Computed values

When Ca₂MgZnN (space group P4/mmm) is calculated with HSE12s, the cell volume per atom is 21 Å^3/atom.

We ran OFR2 on A15 Nb3Sn (space group Pm-3n) and found that its cell volume per atom is 18 Å^3/atom. Experiment gives it a volume of 18.64 Å³/atom (diffraction).

When Fe₂Pd₃Au (space group P4/mmm) is calculated with r2SCAN, the cell volume per atom is 15 Å^3/atom.

When La₂Au (space group Pnma) is calculated with PBEsol, the cell volume per atom is 29 Å^3/atom.